Calculated properties

Crystal	Space group	Functional	Bulk modulus [GPa]	observed
ZnIn₂Se₄ (zinc indium selenide)	I-4	r2SCAN	35	-
RuZnLaSrO₆	Pc	r2SCAN+rVV10	162	-
2H-CuFeO2	P63/mmc	r2SCAN	160	CuFeO2 (R-3m): bulk modulus = 148 GPa (powder, high-pressure X-ray diffraction)
anti-Ruddlesden-Popper Sr4Sb2O	I4/mmm	r2SCAN	45	-
Ti4C3N	R-3m	r2SCAN	271	-
chalcopyrite silver indium sulfide	-	r2SCAN	59	bulk modulus = 54.1 GPa (chalcopyrite)
AlN (aluminum nitride)	F-43m	r2SCAN+rVV10	212	AlN (P63mc): bulk modulus = 205 GPa
baddeleyite (zirconia)	-	r2SCAN	189	bulk modulus = 210 GPa (ZrO2 type, 7-coordinated)
BaSnF6	R-3	r2SCAN+rVV10	50	-
FeCo₆Ga₅ intermetallic	Cmmm	r2SCAN	181	-
Mo₂NiB₂ (molybdenum nickel boride)	Immm	r2SCAN	316	-
AlAsO₃ (aluminum arsenite)	R-3	r2SCAN	43	-